Relaxed structures from a DFT study of Rh on Nb's site in LiNbO3 (R3c)

They can include metastable forms and reference structures, such as a clean host or a free molecule. Learned potentials proposed many of the starting structures, and made any amorphous part.

A periodic cell (Li16Nb15O48Rh, charge +3, atomic moments summing to 0.9 μB), relaxed in r2SCAN with forces of up to 0.38 eV/Å left:
80
Lattice="-5.1376 -8.8986 0 -10.2753 0 0 -5.1376 -2.9662 -9.2559" pbc="T T T"
Li -12.825 -7.354 -9.252
Li -10.235 -3.008 -9.255
Li -7.754 -7.419 -9.246
Nb -17.957 -10.371 -8.566
Nb -12.852 -10.361 -8.578
Nb -10.265 -5.937 -8.576
Nb -15.414 -5.936 -8.541
O -14.503 -10.593 -7.672
O -17.311 -8.841 -7.667
O -14.408 -7.284 -7.66
O -9.248 -7.27 -7.683
O -11.939 -6.172 -7.689
O -9.634 -4.383 -7.676
O -9.389 -10.601 -7.587
O -12.131 -8.898 -7.608
O -6.793 -6.078 -7.622
O -14.751 -4.371 -7.581
O -11.905 -2.838 -7.603
O -6.671 -2.833 -7.567
Li -10.229 -8.846 -6.979
Li -12.787 -4.522 -6.987
Li -7.78 -4.457 -6.971
Li -15.407 -8.899 -6.904
Rh -5.143 -2.961 -6.384
Nb -12.848 -7.421 -6.239
Nb -7.694 -7.415 -6.238
Nb -10.274 -2.955 -6.24
O -10.943 -10.473 -5.366
O -16.079 -10.324 -5.357
O -13.835 -8.771 -5.356
O -8.743 -8.779 -5.381
O -16.308 -7.608 -5.352
O -13.497 -5.829 -5.38
O -6.015 -4.25 -5.364
O -8.571 -3.188 -5.375
O -13.892 -3.079 -5.361
O -11.163 -7.625 -5.336
O -8.35 -5.853 -5.34
O -11.313 -4.309 -5.347
Li -10.263 -5.922 -4.686
Li -7.688 -10.314 -4.618
Li -15.362 -5.972 -4.622
Li -7.768 -1.507 -4.578
Nb -15.406 -8.895 -3.91
Nb -10.246 -8.809 -3.896
Nb -12.773 -4.515 -3.884
Nb -7.77 -4.453 -3.874
O -11.931 -9.095 -3.068
O -6.715 -5.806 -3.058
O -4.259 -4.617 -3.123
O -12.158 -2.92 -3.065
O -7.023 -2.908 -3.07
O -4.145 -1.386 -3.121
O -6.814 -9.09 -3.045
O -14.725 -7.344 -3.047
O -9.566 -7.347 -2.972
O -11.851 -5.849 -2.977
O -9.409 -4.628 -2.985
O -9.271 -1.361 -3.044
Li -5.141 -2.963 -2.359
Li -12.872 -7.457 -2.315
Li -7.662 -7.441 -2.326
Li -10.264 -2.925 -2.314
Nb -5.148 -5.924 -1.623
Nb -7.695 -1.473 -1.608
Nb -2.564 -1.502 -1.627
Nb -10.271 -5.918 -1.529
O -5.823 -4.391 -0.753
O -3.568 -2.854 -0.761
O -8.356 -8.852 -0.714
O -13.517 -8.83 -0.727
O -11.249 -7.308 -0.669
O -6.124 -7.293 -0.705
O -13.764 -6.126 -0.703
O -8.59 -6.085 -0.655
O -10.98 -4.402 -0.668
O -8.718 -2.811 -0.703
O -11.184 -1.662 -0.694
O -6.027 -1.661 -0.735
Li -15.386 -8.898 -0.1

A periodic cell (Li16Nb15O48Rh, charge -3, atomic moments summing to 0.9 μB), relaxed in r2SCAN with forces of up to 0.18 eV/Å left:
80
Lattice="-5.1376 -8.8986 0 -10.2753 0 0 -5.1376 -2.9662 -9.2559" pbc="T T T"
Li -10.297 -11.828 -9.167
Nb -12.86 -10.402 -8.586
Nb -10.265 -5.967 -8.574
Nb -17.977 -10.363 -8.538
Nb -15.416 -5.935 -8.542
O -14.57 -10.53 -7.651
O -6.841 -6.113 -7.672
O -11.869 -2.846 -7.66
O -9.338 -10.552 -7.615
O -17.282 -8.821 -7.643
O -12.201 -8.837 -7.629
O -14.441 -7.309 -7.647
O -9.307 -7.318 -7.634
O -11.968 -6.069 -7.629
O -14.783 -4.444 -7.59
O -9.608 -4.407 -7.603
O -6.754 -2.797 -7.613
Li -10.312 -8.981 -6.897
Li -15.409 -8.9 -6.929
Li -12.901 -4.393 -6.895
Li -7.646 -4.441 -6.909
Rh -5.15 -2.957 -6.385
Nb -12.812 -7.396 -6.271
Nb -10.239 -2.964 -6.269
Nb -7.718 -7.409 -6.221
O -16.123 -10.311 -5.328
O -10.929 -10.3 -5.276
O -8.667 -8.771 -5.315
O -13.847 -8.736 -5.299
O -16.317 -7.561 -5.329
O -11.161 -7.58 -5.342
O -13.552 -5.894 -5.312
O -8.408 -5.868 -5.35
O -11.264 -4.277 -5.304
O -6.164 -4.293 -5.269
O -13.752 -3.169 -5.289
O -8.611 -3.1 -5.314
Li -5.13 -5.887 -4.653
Li -2.606 -1.51 -4.661
Li -10.28 -5.907 -4.561
Li -7.667 -1.493 -4.622
Nb -10.333 -8.988 -3.97
Nb -15.404 -8.933 -3.954
Nb -12.91 -4.378 -4.022
Nb -7.601 -4.431 -3.968
O -12.002 -9.063 -3.007
O -6.822 -9.038 -2.997
O -14.756 -7.385 -2.968
O -9.618 -7.374 -3.041
O -11.867 -5.785 -3.041
O -6.732 -5.833 -3.001
O -9.365 -4.627 -3.05
O -4.263 -4.619 -2.973
O -12.178 -2.893 -2.977
O -7.039 -2.893 -2.973
O -9.311 -1.38 -2.998
O -4.163 -1.346 -2.973
Li -12.825 -7.368 -2.325
Li -7.768 -7.405 -2.311
Li -10.279 -3.027 -2.325
Li -5.133 -2.971 -2.3
Nb -10.293 -5.926 -1.704
Nb -5.117 -5.935 -1.64
Nb -7.721 -1.462 -1.586
Nb -2.523 -1.467 -1.641
O -13.567 -8.844 -0.68
O -8.411 -8.836 -0.682
O -11.291 -7.282 -0.731
O -6.133 -7.256 -0.654
O -13.743 -6.098 -0.681
O -8.629 -6.109 -0.725
O -10.956 -4.382 -0.729
O -5.841 -4.38 -0.691
O -8.694 -2.836 -0.673
O -3.567 -2.792 -0.66
O -11.156 -1.627 -0.687
O -6.054 -1.63 -0.69
Li -10.289 -8.865 -0.006
Li -7.719 -4.485 -0.008
Li -12.811 -4.425 -0.002

A periodic cell (Li38Nb37O114Rh, charge -2), relaxed in r2SCAN:
190
Lattice="7.7065 10.3818 4.6279 12.8441 -1.4831 -4.6279 -5.1376 11.8649 -4.6279" pbc="T T T"
Li 7.706 10.384 -9.187
O 8.368 8.918 -7.623
O 6.111 10.54 -7.624
O 8.643 11.684 -7.624
Li 5.202 8.912 -6.905
Li 10.232 8.941 -6.899
Li 7.69 13.283 -6.899
Rh 7.707 10.381 -6.396
Nb 10.275 5.931 -6.241
Nb 2.571 10.382 -6.24
Nb 10.277 14.829 -6.241
O 12.164 3.017 -5.373
O 9.279 4.557 -5.372
O 11.955 5.749 -5.375
O 6.802 5.754 -5.376
O 4.44 7.457 -5.369
O 1.571 9.02 -5.375
O 11.873 9.014 -5.37
O -0.9 10.204 -5.373
O 1.877 11.933 -5.373
O 12.167 11.912 -5.376
O 4.151 13.479 -5.376
O 6.808 14.675 -5.368
O 11.966 14.656 -5.373
O 9.596 16.376 -5.375
O 11.856 17.924 -5.373
O 9.598 7.441 -5.34
O 6.681 9.031 -5.307
O 4.214 10.217 -5.337
O 9.389 10.169 -5.305
O 7.05 11.946 -5.308
O 9.31 13.488 -5.339
Li 7.709 7.455 -4.661
Li 5.172 11.845 -4.665
Li 10.242 11.847 -4.662
Li 10.283 2.97 -4.621
Li 2.588 7.435 -4.611
Li 12.818 7.422 -4.611
Li 0.001 11.857 -4.621
Li 7.715 16.289 -4.611
Li 12.839 16.319 -4.621
Nb 12.888 4.457 -3.95
Nb -0.014 8.856 -3.95
Nb 5.265 8.899 -3.994
Nb 10.211 9.008 -3.994
Nb 7.645 13.237 -3.993
Nb 10.246 17.829 -3.95
Nb 10.271 -0.007 -3.908
Nb 7.705 4.461 -3.935
Nb 2.58 13.342 -3.936
Nb 12.834 13.34 -3.936
Nb -2.571 13.353 -3.908
Nb 15.421 17.796 -3.908
O 8.573 -0.167 -3.056
O 10.958 1.55 -3.058
O 8.695 3.093 -3.064
O 13.85 3.077 -3.059
O 6.03 4.272 -3.057
O 11.19 4.273 -3.068
O 13.54 5.992 -3.057
O 0.989 7.524 -3.058
O 11.299 7.566 -3.058
O -1.69 8.715 -3.059
O 3.472 8.678 -3.057
O 0.675 10.419 -3.068
O -1.567 11.981 -3.059
O 13.836 11.984 -3.057
O 0.9 13.17 -3.064
O 16.3 13.174 -3.05
O -1.862 14.905 -3.056
O 3.254 14.888 -3.057
O 8.35 14.9 -3.058
O 13.525 14.881 -3.063
O 0.992 16.427 -3.05
O 16.409 16.406 -3.056
O 11.256 16.453 -3.068
O 8.591 17.627 -3.058
O 13.729 17.613 -3.059
O 10.962 19.352 -3.058
O 5.829 1.542 -3.05
O 3.565 3.08 -3.049
O 3.264 5.962 -3.037
O 8.399 5.982 -3.044
O 6.139 7.501 -3.023
O 8.602 8.708 -3.013
O 13.755 8.743 -3.037
O 5.811 10.442 -3.013
O 16.102 10.444 -3.049
O 10.986 10.464 -3.023
O 3.55 11.982 -3.043
O 8.708 11.993 -3.013
O 5.996 13.179 -3.024
O 11.17 13.181 -3.044
O 6.101 16.439 -3.037
O 3.454 17.621 -3.049
Li 7.709 1.492 -2.312
Li 0.02 5.932 -2.304
Li 5.147 5.928 -2.3
Li 15.404 5.948 -2.304
Li 10.295 5.965 -2.35
Li 2.589 10.348 -2.35
Li 7.707 10.381 -2.331
Li 12.844 10.391 -2.3
Li 0.008 14.825 -2.313
Li 5.131 14.825 -2.3
Li 10.239 14.831 -2.35
Li 15.405 14.827 -2.312
Li 7.698 19.263 -2.304
Nb 12.771 7.427 -1.653
Nb 2.617 7.472 -1.653
Nb 7.733 16.244 -1.653
Nb 0 2.958 -1.608
Nb 5.141 2.963 -1.613
Nb 10.287 2.988 -1.628
Nb 7.705 7.413 -1.609
Nb 17.99 7.417 -1.608
Nb 0.015 11.845 -1.628
Nb 5.138 11.867 -1.609
Nb 10.279 11.863 -1.609
Nb 15.414 11.867 -1.613
Nb 2.567 16.313 -1.612
Nb 12.821 16.311 -1.628
Nb 5.132 20.768 -1.608
O 1.582 6.079 -0.754
O 14.495 7.229 -0.754
O 7.043 17.837 -0.754
O 1.879 0.055 -0.724
O 4.158 1.599 -0.741
O 1.68 2.782 -0.729
O 6.819 2.798 -0.744
O 4.461 4.51 -0.736
O 9.582 4.515 -0.743
O 6.724 6.041 -0.722
O 11.843 6.045 -0.733
O 4.26 7.239 -0.722
O 9.383 7.24 -0.73
O 1.884 8.968 -0.733
O 7.021 8.954 -0.721
O 12.153 8.968 -0.722
O 17.303 8.962 -0.728
O 4.147 10.501 -0.73
O 9.287 10.501 -0.721
O 14.415 10.506 -0.736
O 19.564 10.498 -0.724
O 1.689 11.692 -0.743
O 6.814 11.691 -0.72
O 11.958 11.701 -0.722
O 17.087 11.7 -0.741
O 4.44 13.403 -0.722
O 9.59 13.405 -0.73
O 14.72 13.405 -0.744
O 1.583 14.943 -0.743
O 6.708 14.938 -0.723
O 11.85 14.938 -0.743
O 4.246 16.13 -0.736
O 9.394 16.132 -0.733
O 1.875 17.846 -0.741
O 4.138 19.402 -0.729
O 1.677 20.593 -0.723
Li 7.707 4.447 0.008
Li 2.577 4.47 -0.011
Li 5.139 8.903 0.006
Li 10.272 8.897 0.006
Li 15.392 8.895 -0.011
Li 2.567 13.349 0.008
Li 7.711 13.345 0.006
Li 12.847 13.35 0.008
Li 5.153 17.781 -0.01
Nb 5.143 5.935 0.704
Nb 10.272 5.931 0.699
Nb 2.57 10.385 0.699
Nb 7.707 10.381 0.705
Nb 12.839 10.383 0.704
Nb 5.138 14.824 0.704
Nb 10.278 14.828 0.699
O 3.469 5.773 1.574
O 5.834 7.475 1.587
O 10.951 7.477 1.578
O 3.57 9.024 1.577
O 8.691 9.014 1.584
O 13.816 9.016 1.573
O 6.03 10.213 1.584
O 11.16 10.212 1.587
O 8.4 11.917 1.584
O 6.127 13.457 1.586
O 8.6 14.643 1.577
O 5.835 16.355 1.574
Li 7.707 7.408 2.331
Li 5.133 11.868 2.332
Li 10.282 11.869 2.331

A periodic cell (Li38Nb37O114Rh, atomic moments summing to 1.9 μB), relaxed in r2SCAN with forces of up to 0.11 eV/Å left:
190
Lattice="7.7065 10.3818 4.6279 12.8441 -1.4831 -4.6279 -5.1376 11.8649 -4.6279" pbc="T T T"
Li 7.712 10.383 -9.234
O 8.366 8.943 -7.613
O 6.166 10.527 -7.612
O 8.6 11.69 -7.627
Li 5.17 8.907 -6.919
Li 10.261 8.897 -6.946
Li 7.704 13.326 -6.906
Rh 7.716 10.393 -6.342
Nb 10.275 5.931 -6.242
Nb 2.566 10.381 -6.236
Nb 10.278 14.835 -6.235
O 12.16 3.028 -5.363
O 9.281 4.573 -5.361
O 6.815 5.752 -5.364
O 11.948 5.762 -5.359
O 4.475 7.481 -5.368
O 9.59 7.489 -5.376
O 1.575 9.017 -5.365
O 11.807 9.042 -5.374
O 6.724 9.062 -5.358
O -0.894 10.203 -5.363
O 4.233 10.212 -5.353
O 9.273 10.244 -5.372
O 1.88 11.923 -5.363
O 12.153 11.928 -5.366
O 4.139 13.469 -5.363
O 9.293 13.478 -5.357
O 6.804 14.645 -5.366
O 11.955 14.657 -5.361
O 9.593 16.378 -5.363
O 11.853 17.917 -5.359
O 7.024 11.897 -5.34
Li 7.708 7.445 -4.67
Li 10.275 2.972 -4.619
Li 2.584 7.419 -4.622
Li 12.837 7.429 -4.628
Li 5.151 11.849 -4.636
Li -0.005 11.864 -4.621
Li 10.261 11.891 -4.631
Li 7.707 16.299 -4.617
Li 12.844 16.313 -4.617
Nb 7.675 13.294 -3.963
Nb 10.282 0.005 -3.912
Nb 7.703 4.455 -3.922
Nb 12.85 4.45 -3.925
Nb -0.002 8.89 -3.931
Nb 5.181 8.923 -3.944
Nb 10.268 8.878 -3.924
Nb 2.571 13.345 -3.924
Nb 12.843 13.347 -3.922
Nb -2.577 13.356 -3.914
Nb 10.28 17.794 -3.916
Nb 15.41 17.798 -3.908
O 8.699 3.086 -3.051
O 6.141 7.537 -3.06
O -1.682 8.717 -3.055
O 3.481 8.717 -3.059
O 8.585 8.727 -3.06
O 13.726 8.717 -3.051
O 10.946 10.439 -3.074
O 8.702 11.974 -3.057
O 0.884 13.168 -3.052
O 8.363 14.859 -3.058
O 13.728 17.615 -3.055
O 8.603 -0.181 -3.045
O 5.816 1.538 -3.046
O 10.961 1.54 -3.043
O 3.558 3.085 -3.045
O 13.835 3.087 -3.044
O 6.029 4.27 -3.047
O 11.169 4.269 -3.049
O 3.256 5.986 -3.049
O 8.395 5.99 -3.047
O 13.523 5.995 -3.043
O 0.995 7.536 -3.05
O 11.252 7.534 -3.043
O 0.673 10.435 -3.046
O 5.815 10.443 -3.016
O 16.095 10.436 -3.037
O -1.593 11.988 -3.045
O 3.551 11.986 -3.038
O 13.837 11.985 -3.045
O 6.011 13.165 -3.044
O 11.167 13.168 -3.049
O 16.306 13.167 -3.038
O -1.881 14.898 -3.049
O 3.247 14.888 -3.047
O 13.53 14.886 -3.047
O 0.992 16.439 -3.046
O 6.122 16.435 -3.048
O 11.265 16.427 -3.045
O 16.403 16.427 -3.049
O 3.459 17.621 -3.042
O 8.601 17.612 -3.05
O 10.968 19.336 -3.041
Li 7.703 1.483 -2.307
Li 0.006 5.935 -2.305
Li 5.141 5.938 -2.311
Li 10.275 5.926 -2.3
Li 15.412 5.935 -2.303
Li 2.571 10.372 -2.313
Li 7.704 10.386 -2.321
Li 12.836 10.381 -2.314
Li 0.001 14.836 -2.307
Li 5.133 14.829 -2.304
Li 10.256 14.822 -2.318
Li 15.412 14.827 -2.303
Li 7.705 19.272 -2.307
Nb -0.006 2.967 -1.607
Nb 5.133 2.967 -1.606
Nb 10.266 2.971 -1.609
Nb 2.582 7.432 -1.623
Nb 7.701 7.418 -1.614
Nb 12.853 7.413 -1.6
Nb 17.989 7.41 -1.603
Nb 0 11.874 -1.616
Nb 5.135 11.873 -1.602
Nb 10.27 11.862 -1.616
Nb 15.412 11.863 -1.603
Nb 2.566 16.315 -1.605
Nb 7.71 16.289 -1.624
Nb 12.841 16.31 -1.608
Nb 5.135 20.769 -1.604
O 1.878 0.061 -0.725
O 4.139 1.606 -0.726
O 1.665 2.787 -0.717
O 6.81 2.79 -0.733
O 4.454 4.512 -0.734
O 9.585 4.51 -0.732
O 1.578 6.068 -0.736
O 6.714 6.056 -0.736
O 11.854 6.052 -0.731
O 4.25 7.243 -0.732
O 9.38 7.238 -0.737
O 14.524 7.244 -0.726
O 17.316 8.95 -0.709
O 1.886 8.962 -0.734
O 7.022 8.957 -0.732
O 12.155 8.955 -0.737
O 4.137 10.511 -0.724
O 9.28 10.5 -0.734
O 14.419 10.499 -0.731
O 19.562 10.497 -0.722
O 1.663 11.687 -0.725
O 6.809 11.692 -0.723
O 11.95 11.678 -0.742
O 17.09 11.683 -0.718
O 4.445 13.412 -0.723
O 9.589 13.398 -0.735
O 14.729 13.403 -0.731
O 1.575 14.948 -0.733
O 6.708 14.945 -0.727
O 11.85 14.948 -0.733
O 4.243 16.136 -0.728
O 9.384 16.129 -0.736
O 7.03 17.842 -0.739
O 1.884 17.854 -0.728
O 4.141 19.415 -0.714
O 1.681 20.591 -0.718
Li 2.568 4.459 0.006
Li 7.702 4.451 0.011
Li 5.137 8.906 0.01
Li 10.271 8.898 0.009
Li 15.42 8.902 0.015
Li 2.565 13.348 0.016
Li 7.706 13.347 0.011
Li 12.841 13.343 0.007
Li 5.141 17.797 0.003
Nb 5.137 5.937 0.705
Nb 10.273 5.935 0.707
Nb 2.568 10.38 0.709
Nb 7.705 10.381 0.706
Nb 12.839 10.38 0.704
Nb 5.136 14.83 0.708
Nb 10.274 14.832 0.704
O 3.461 5.762 1.577
O 5.826 7.476 1.587
O 10.954 7.475 1.585
O 3.559 9.023 1.591
O 8.697 9.019 1.585
O 13.833 9.016 1.577
O 6.03 10.202 1.586
O 11.163 10.205 1.583
O 8.389 11.921 1.586
O 6.126 13.466 1.59
O 8.598 14.648 1.584
O 5.823 16.372 1.585
Li 7.709 7.416 2.332
Li 5.137 11.861 2.332
Li 10.273 11.866 2.328

A periodic cell (Li38Nb37O114Rh, charge +2, atomic moments summing to 1.9 μB), relaxed in r2SCAN with forces of up to 0.10 eV/Å left:
190
Lattice="7.7065 10.3818 4.6279 12.8441 -1.4831 -4.6279 -5.1376 11.8649 -4.6279" pbc="T T T"
O 6.154 10.471 -7.652
O 8.387 8.991 -7.613
O 8.572 11.668 -7.631
Li 10.302 8.832 -6.986
Li 5.092 8.895 -6.981
Li 7.735 13.377 -6.964
Rh 7.671 10.391 -6.398
Nb 10.285 5.922 -6.237
Nb 2.566 10.374 -6.238
Nb 10.277 14.842 -6.24
O 12.151 3.021 -5.354
O 9.288 4.576 -5.354
O 6.833 5.748 -5.353
O 4.516 7.509 -5.375
O 9.595 7.506 -5.397
O 6.835 9.086 -5.399
O 11.783 9.054 -5.378
O -0.886 10.212 -5.355
O 4.287 10.189 -5.397
O 9.27 10.332 -5.362
O 6.996 11.791 -5.43
O 1.895 11.91 -5.354
O 12.155 11.942 -5.354
O 9.248 13.464 -5.394
O 6.812 14.595 -5.369
O 11.942 14.656 -5.354
O 11.858 17.91 -5.353
O 11.951 5.762 -5.347
O 1.59 9.016 -5.346
O 4.135 13.454 -5.348
O 9.585 16.368 -5.347
Li 10.273 2.98 -4.626
Li 2.573 7.398 -4.626
Li 7.751 7.384 -4.616
Li 12.859 7.421 -4.628
Li 5.083 11.842 -4.582
Li 0.012 11.86 -4.628
Li 10.281 11.939 -4.617
Li 7.692 16.33 -4.629
Li 12.841 16.311 -4.622
Nb 10.261 0.02 -3.948
Nb 7.705 4.442 -3.912
Nb 12.831 4.445 -3.909
Nb 10.299 8.84 -3.92
Nb 0.008 8.91 -3.91
Nb 5.088 8.908 -3.915
Nb -2.563 13.346 -3.93
Nb 2.56 13.35 -3.912
Nb 7.728 13.406 -3.924
Nb 12.849 13.354 -3.916
Nb 10.282 17.782 -3.91
Nb 15.407 17.792 -3.927
O 3.247 6.002 -3.055
O 8.396 5.983 -3.051
O 6.139 7.556 -3.09
O -1.671 8.713 -3.051
O 8.575 8.729 -3.115
O 13.72 8.707 -3.053
O 10.938 10.427 -3.087
O 5.827 10.455 -3.088
O 8.695 11.947 -3.144
O 6.043 13.155 -3.087
O 11.164 13.173 -3.06
O 6.147 16.428 -3.054
O 8.614 -0.188 -3.045
O 5.806 1.537 -3.045
O 10.981 1.494 -3.015
O 3.554 3.085 -3.038
O 8.713 3.067 -3.044
O 13.836 3.087 -3.049
O 11.161 4.25 -3.03
O 6.034 4.263 -3.033
O 13.517 5.985 -3.033
O 0.998 7.545 -3.036
O 11.244 7.51 -3.025
O 3.456 8.751 -3.03
O 16.097 10.433 -3.035
O 0.67 10.454 -3.029
O -1.634 11.978 -3.015
O 3.552 11.986 -3.048
O 13.84 11.992 -3.033
O 0.865 13.163 -3.047
O 16.312 13.161 -3.041
O -1.898 14.88 -3.04
O 3.241 14.888 -3.033
O 8.422 14.871 -3.02
O 13.536 14.905 -3.042
O 0.996 16.448 -3.044
O 11.284 16.435 -3.029
O 16.406 16.453 -3.042
O 3.464 17.623 -3.036
O 8.604 17.607 -3.034
O 13.753 17.649 -3.03
O 10.955 19.335 -3.048
Li 7.701 10.381 -2.353
Li 7.693 1.472 -2.303
Li -0.002 5.931 -2.305
Li 5.136 5.94 -2.319
Li 10.267 5.908 -2.278
Li 15.415 5.931 -2.303
Li 2.554 10.398 -2.278
Li 12.836 10.373 -2.319
Li -0.002 14.846 -2.305
Li 5.142 14.828 -2.315
Li 10.302 14.83 -2.278
Li 15.426 14.827 -2.303
Li 7.708 19.283 -2.306
Nb -0.013 2.964 -1.607
Nb 5.129 2.966 -1.604
Nb 10.247 2.954 -1.603
Nb 2.554 7.397 -1.589
Nb 7.7 7.421 -1.621
Nb 12.867 7.408 -1.588
Nb 17.992 7.401 -1.605
Nb -0.001 11.893 -1.603
Nb 5.147 11.864 -1.614
Nb 10.273 11.85 -1.629
Nb 15.406 11.857 -1.608
Nb 2.575 16.319 -1.603
Nb 7.696 16.337 -1.584
Nb 12.866 16.301 -1.601
Nb 5.144 20.775 -1.604
O 7.02 8.962 -0.752
O 9.275 10.497 -0.757
O 11.943 11.669 -0.751
O 1.872 0.064 -0.727
O 4.129 1.598 -0.702
O 1.651 2.777 -0.706
O 6.804 2.778 -0.728
O 4.448 4.5 -0.724
O 9.596 4.489 -0.717
O 1.569 6.041 -0.721
O 6.703 6.064 -0.748
O 11.847 6.054 -0.726
O 4.244 7.24 -0.734
O 9.374 7.231 -0.739
O 14.533 7.236 -0.719
O 17.319 8.937 -0.709
O 1.889 8.956 -0.727
O 12.161 8.952 -0.73
O 4.141 10.515 -0.731
O 14.429 10.499 -0.723
O 19.561 10.487 -0.727
O 1.652 11.687 -0.715
O 6.822 11.69 -0.749
O 17.101 11.677 -0.708
O 4.467 13.414 -0.746
O 9.6 13.397 -0.748
O 14.739 13.399 -0.725
O 1.573 14.963 -0.726
O 6.716 14.953 -0.731
O 11.861 14.965 -0.719
O 4.243 16.146 -0.724
O 9.381 16.133 -0.727
O 1.893 17.872 -0.706
O 7.015 17.869 -0.72
O 4.15 19.43 -0.702
O 1.69 20.596 -0.721
Li 2.556 4.443 0.015
Li 7.697 4.455 0.011
Li 5.139 8.905 0.003
Li 10.268 8.898 0.002
Li 15.424 8.887 0.016
Li 7.712 13.343 0.002
Li 12.839 13.337 0.009
Li 2.577 13.35 0.008
Li 5.137 17.812 0.018
Nb 5.135 5.936 0.704
Nb 10.28 5.938 0.717
Nb 2.569 10.37 0.718
Nb 7.707 10.379 0.698
Nb 12.839 10.375 0.705
Nb 5.14 14.826 0.705
Nb 10.266 14.829 0.713
O 3.457 5.749 1.591
O 5.826 7.472 1.588
O 10.958 7.474 1.595
O 3.563 9.017 1.596
O 8.707 9.024 1.578
O 13.848 9.022 1.595
O 6.033 10.192 1.578
O 11.166 10.206 1.585
O 8.382 11.923 1.578
O 6.127 13.464 1.586
O 8.596 14.649 1.591
O 5.815 16.376 1.593
Li 7.717 7.427 2.311
Li 5.144 11.848 2.301
Li 10.259 11.862 2.31
Li 7.712 10.384 4.578
